Computed values

According to r²SCAN, CaMgInSiAs (P3m1) has a V/N of 23.8 A^3/atom.
At the r²SCAN level, aluminum fluoride (Al2F7) (I-4m2) shows a V/N of 12.5 A^3/atom.
According to r²SCAN, a (10-13)-oriented surface of titanium beryllium boride (TiBeB) (P63/mmc) has a surface energy of 2.99 J/m².
According to HSE06, Cs3NbTeS3 (Pm) has a computed band gap of 2.59 eV.
According to r²SCAN, lead uranium oxide (Pb3UO6) (C2/c) has a V/N of 18.0 A^3/atom. Experiment gives Pb3UO6 (Pnma) a volume of 17.39 Å³/atom (diffraction).
According to r2SCAN+rVV10, Sr2Pb6La4V5S22 (P-1) has a net spin moment of 0.00 Bohr magnetons per atom.
At the r²SCAN level, a (010)-oriented surface of nickel boride (Ni3B) (Pnma) (NSP calculation) shows a work function Φ of 4.29 eV.
At the r²SCAN level, KNaLa2V2O8 (P4mm) shows a net spin moment of 0.00 Bohr magnetons per atom.
At the HSE06 level, CuCrP2S6 (P21/c) shows a computed band gap of 2.31 eV.
At the r2SCAN+rVV10 level, a (103)-oriented surface of MoSi2-type OsAl2 shows a surface energy of 2.62 J/m².
At the r²SCAN level, a (10-11)-oriented surface of TiP-type ZrAs shows a surface energy of 1.35 J/m².
At the r²SCAN level, actinium iodide (AcI3) (P63/m) shows an incompressibility of 22 GPa.
According to the study of adsorption in HSE06 (starting from r2SCAN's structures), a (0001)-oriented surface of alpha-Ga2O3 has a HSE06-calculated hydrogen adsorption energy ΔE_H of 0.47 eV.
According to r²SCAN, Cu2Ga3Al3TeS9 (P1) has a V/N of 21.1 A^3/atom.
According to r²SCAN, MoAs2Se (P-1) has an incompressibility of 64 GPa.
At the G0W0 with the Bethe-Salpeter equation (from r2SCAN) level, CsNaSbClF6 (Cmc21) shows a computed optical band gap (G0W0-BSE) of 5.38 eV, a G0W0-BSE energy of the first direct exciton of 5.38 eV and a computed binding energy of the exciton associated with the optical gap of 2.55 eV.
According to HSE06, potassium tantalum niobium oxide (K2TaNbO6) (Cm) has a net spin moment of 0.00 Bohr magnetons per atom.
At the r2SCAN+U level, Rb2Ni2(SO4)3 (P213) shows a computed band gap of 4.23 eV.
At the r2SCANh level, strontium zinc sulfide (SrZn15S16) (Pm) shows a formation energy of -1.08 eV per atom.
According to r2SCAN+rVV10, MnBrCl (Pmmn) has a formation energy of -1.37 eV per atom.
According to r²SCAN, copper gold gallium oxide (CuAuGa2O4) (P-6m2) has an incompressibility of 177 GPa.
At the HSE06 level, PbSiO3 (P2/c) shows a computed band gap of 4.19 eV.
At the LAK level, barium cadmium selenide (BaCdSe2) (Pnma) shows a net spin moment of 0.00 Bohr magnetons per atom.
According to r²SCAN, cobalt titanium telluride (CoTi2Te4) (P2/c) has a G of 35 GPa and a tensile modulus of 85 GPa.